Formula & Space group & Case & Method & Mean atomic volume [Å³/atom] & observed \\
\hline
Rh5GaP & P4/mmm, tetragonal & - & MACE-MPA-0 (machine-learned potential) & 14.2 & - \\
HfZr2Zn3 & P4/mmm, tetragonal & - & DFT-PBEsol & 17.6 & - \\
BaSrAu2S2F2 & P4mm & - & PET-MAD-S 1.6 (machine-learned potential) & 20.1 & - \\
T′-La2CuO4 & - & +0.8% equibiaxial strain in (100) & DFT-PBEsol & 14.2 & unstrained La2CuO4 (Cmce): volume 13.58 Å³/atom (diffraction) \\
Sc2FeIn4Sn2 & I4/mmm, tetragonal & - & DFT-HSE06 & 22.3 & - \\
Fe6CoNi5 & P2/m, monoclinic & 3 GPa & DFT-PBEsol & 10.6 & - \\
La3In4Ge2 & C2/m, monoclinic & +3% equibiaxial strain in (001) & PET-OMAD-S (machine-learned potential) & 28.4 & - \\
PdCrO4 & Cmmm, orthorhombic & all spins aligned parallel & DFT-PBEsol & 9.9 & - \\
PtCuGaIn & F-43m, cubic & - & mBEEF & 15.5 & - \\
CuAuLi8 & I41/a, tetragonal & - & LDA+SOC & 14.5 & - \\
V5ZnC2 & Immm, orthorhombic & - & DFT-r2SCAN & 11.3 & - \\
Zr6CuSn & Pm-3, cubic & - & SevenNet-l3i5 (machine-learned potential) & 21.1 & - \\
ZrTiNbSb & I4/mmm & - & SevenNet-l3i5 (machine-learned potential) & 20.1 & - \\
Ga2BN3 & Imm2, orthorhombic & 7.5 GPa & MACE-MPA-0 (machine-learned potential) & 9.1 & - \\
SC16 GaAs & Pa-3 & -1.5% uniaxial strain along [111] & rSCAN & 21.0 & unstrained GaAs (F-43m): volume 22.59 Å³/atom (diffraction) \\
NaTiS2 & P-3m1, trigonal & 5 GPa & DFT-PBEsol & 16.5 & NaTiS2 (R-3m) at ambient pressure: volume 17.87 Å³/atom (diffraction) \\
Sn7Si2C3 & P3m1, trigonal & - & DFT-PBEsol & 20.5 & - \\
Zr3GeP & Cm, monoclinic & Cm configuration, 50% heteroatomic pairs & PET-OMAD-S (machine-learned potential) & 19.7 & - \\
GaBiO2 & C2/m, monoclinic & - & MACE-MPA-0 (machine-learned potential) & 15.0 & - \\
Ga7PAs4Sb2 & R3m, rhombohedral & - & GFN1-xTB (tight binding) & 25.2 & - \\
Ge9Si7 & P3m1, trigonal & - & DFT-PBEsol & 21.4 & - \\
Ta2NbReSe8 & Pmm2 & - & rev-vdW-DF2 & 21.5 & - \\
rhombohedral KNbO3 & R3m & - & DFT-HSE06 & 13.0 & KNbO3 (P4mm): volume 12.98 Å³/atom (diffraction) \\
WRu4 & I4/m, tetragonal & - & DFT-r2SCAN & 14.0 & - \\